DFT results

## Sn2Mg (C2/m, No. 12), at the lattice parameters of InSn2
r²SCAN results
mean NN distance: 3.203 Å
⟨d⟩ from the Mg site to its 12 NNs: 3.274 Å

## Hf3ZrN4 (Cmmm)
r²SCAN results
density ρ: 12.10 g/cm³
mean NN distance: 2.253 Å
a: 6.429 Å
cell length b: 9.080 Å
lattice constant c: 3.210 Å
⟨d⟩ from the Zr site to its 6 NNs: 2.306 Å

## bcc Ta, uniaxially strained by +1.2% along [111]
MS-PBEl results
average DOS within approximately ±0.2 eV of the Fermi level: 1.335 states/eV per atom
Fermi velocity averaged over the Fermi surface: 6.058 10⁵ m/s
Drude ħω_p (rms average over x, y and z): 9.119 eV
in-plane Drude plasma frequency: 9.126 eV
free-carrier plasma energy in the c direction: 9.107 eV
(ρλ)_avg over directions: 4.129 10⁻¹⁶ Ω m²
experiment: unstrained Ta (Im-3m): plasma energy = 7.2 eV (295 K, Drude fit), plasma energy = 6.2 eV

## Pb2PtCaO6 (Cmmm, No. 65)
r²SCAN results
softest optical mode frequency at q = 0 (negative if unstable): 72.01 cm-1

## Pb2SrCs2Se4 (C2/m, No. 12), biaxial ε∥ = -0.5%, (001) plane
r2SCAN+rVV10 results
computed band gap: 1.40 eV

## WO3 (P-421m, No. 113), biaxial ε∥ = +0.75%, (001) plane
HSE06 results
computed band gap: 2.76 eV
experiment: WO3 (P21/c): band gap = 2.6 eV (n-type)

## tI16-B2CO, under an applied pressure of 2.5 GPa
PBEsol results
atomic volume: 6.3 Å³ per atom

## BiNa3Sb2Te6 (C2/m, No. 12)
r²SCAN results
remark: doubtful
directional harmonic mean hole mass ⟨1/mh*⟩⁻¹: 0.517 mₑ

## LiO (P-6m2, No. 187)
HSE06 results
computed minimum direct energy gap: 4.723 eV
experiment: LiO (P63/mmc): optical gap = 3.0 eV (powder, 295 K, UV/Vis diffuse reflectance)

## Mg2RbCsAs2 (P4mm, No. 99)
PBEsol results
C13: 12.55 GPa
C33: 25.84 GPa
C44: 11.08 GPa
Poisson's ratio νH in the Hill approximation: 0.210
aggregate compressional wave velocity VP: 3.332 km/s
vt (polycrystal): 2.018 km/s

## Cd3HgSe2STe (Cm)
HSE06 results
computed minimum direct energy gap: 0.840 eV

## CsTlZrF6 (P312)
r²SCAN results
remark: without LO-TO splitting
highest-frequency Γ mode without LO–TO splitting: 563 cm-1